Computed values

In experiments on unstrained NiSi (Pnma), the band gap is 0 eV (metallic, no gap).
Task: estimate the DFT-HSE06 result for NiSi (C2/m, No. 12) (cell parameters taken from PtSi).
Answer: theoretical band gap 0.0 eV

Task: estimate the DFT (LDA) result for Ca3MgAg2 (P4/mmm, No. 123).
Answer: density of states within about 0.2 eV of the Fermi level 0.829 states/eV per atom

Q: What does DFT-HSE06 give for Cs2SrH4 (I4/mmm, No. 139)?
A: The theoretical smallest direct gap is 3.865 eV.

Task: estimate the DFT-r2SCAN result for CaLiScIn (F-43m, No. 216) (cell parameters taken from CaMgScIn).
Answer: lowest optical phonon at the zone centre (negative if imaginary) 122.9 cm⁻¹

Q: What does DFT-HSE06 give for Al2Zr2O7 (Fd-3m)?
A: The theoretical band gap is 1.1 eV.

Task: estimate the DFT-PBEsol result for SrPtO3 (Cmcm, No. 63).
Answer: bulk modulus 161 GPa

When Sc0.5Nb0.5Fe2 (alloy, P63/mmc) is measured, the saturation moment per atom is 0.1433 μB (4 K, magnetometry).
Q: What does DFT-PBEsol give for ScNbFe4 (F-43m, No. 216)?
A: The net magnetic moment is 0.9 μB/atom.

Q: What does DFT-r2SCAN give for MgZr2Rh (P4mm, No. 99) (at p = 6 GPa) (remark: doubtful)?
A: The shortest distance from Rh to its first shell of neighbours is 2.727 Å.

Task: estimate the r2SCAN-L result for AlGaV2O8 (Cm, No. 8).
Answer: volume 11 Å³/atom

Task: estimate the SevenNet-0 (machine-learned potential) result for TaNb3Co4Ge4 (P-43m, No. 215).
Answer: shear modulus (Hill average) 29.33 GPa, Young's modulus (Hill average) 82.69 GPa, highest zone-centre vibration of the computed cell 223.5 cm⁻¹, energy of mixing from NbCoGe and TaCoGe in the F-43m structure -1.769 meV/atom, Poisson's ratio (Hill average) 0.410 and longitudinal speed of sound in a polycrystal 4.736 km/s

Q: What does DFT-PBEsol give for fluorite-type LaH2 (Fm-3m)?
A: The electron-phonon coupling constant λ is 0.194 and the electrons' mean free path at 300 K is 10.77 nm.

Task: estimate the DFT-r2SCAN result for BaZnH2O2At2 (Cm, No. 8).
Answer: theoretical band gap 2.7 eV

Task: estimate the DFT-PBEsol result for GaAlPN (P3m1, No. 156).
Answer: elastic constant C44 48.53 GPa, Poisson's ratio (Hill average) 0.299, Vickers hardness (empirical estimate) 7.729 GPa, longitudinal speed of sound in a polycrystal 6.837 km/s, transverse speed of sound in a polycrystal 3.664 km/s and elastic Debye temperature 489.4 K

Task: estimate the DFT-HSE06 result for InScO3 (P63/mmc, No. 194).
Answer: theoretical smallest direct gap 3.946 eV

When unstrained CaO (NaCl type, Fm-3m) is measured, the smallest direct gap is 6.88 eV (single crystal, 2 K, direct gap at X point).
Q: What does DFT-HSE06 give for lime (CaO) ((111) in-plane biaxial strain of -2%)?
A: The theoretical smallest direct gap is 5.612 eV.

Q: What does MVS give for CuGa2AsSeS (C2221, No. 20)?
A: The hole mass (harmonic mean over directions) is 0.412 m_e.

Task: estimate the PET-OMAD-S+D3(BJ) (machine-learned potential) result for Cs4Sn4Br5Cl7 (Pm, No. 6).
Answer: highest zone-centre vibration of the computed cell 263.1 cm⁻¹

Task: estimate the HSEsol result for rhombohedral perovskite KNbO3.
Answer: theoretical smallest direct gap 4.572 eV

Task: estimate the DFT-PBEsol result for SrCu2Te2 (I4/mmm, No. 139) (+2.4% strain along [100], no Poisson relaxation) (remark: without LO-TO splitting).
Answer: highest zone-center phonon frequency 140 cm-1

Task: estimate the DFT-PBEsol result for Sc5SbBi4 (Immm, No. 71).
Answer: lowest optical phonon at the zone centre (negative if imaginary) 40.82 cm⁻¹

Task: estimate the DFT-PBEsol result for MnReRh4Al6 (I4/mmm, No. 139).
Answer: energy of mixing from MnRh2Al3 and ReRh2Al3 in the P4/mmm structure -15.72 meV/atom, Poisson's ratio (Hill average) 0.274, longitudinal speed of sound in a polycrystal 6.337 km/s, transverse speed of sound in a polycrystal 3.535 km/s and elastic Debye temperature 495.1 K

Q: What does PET-OMAD-S (machine-learned potential) give for Na2CdS2 (P3m1, No. 156)?
A: The lowest optical phonon at the zone centre (negative if imaginary) is 88.33 cm⁻¹, the mean lattice thermal conductivity at 300 K is 1.451 W/(m K), the lattice thermal conductivity across the c axis at 300 K is 1.701 W/(m K), the lattice thermal conductivity along the c axis at 300 K is 0.951 W/(m K) and the mean lattice thermal conductivity at 300 K with a single isotope of each element is 1.458 W/(m K).

Q: What does DFT-HSE06 give for Sr2CaO3 (P-3m1) (+0.5% biaxial strain in the (0001) plane)?
A: The theoretical smallest direct gap is 5.041 eV.

Q: What does v2-sregTM give for TmBi2O4Br (P4/mmm, No. 123) ((001) in-plane biaxial strain of +1.5%)?
A: The density of states within about 0.2 eV of the Fermi level is 0.649 states/eV per atom, the spin polarisation near the Fermi level is -100 % and the largest spin moment on one atom is 1.912 μB.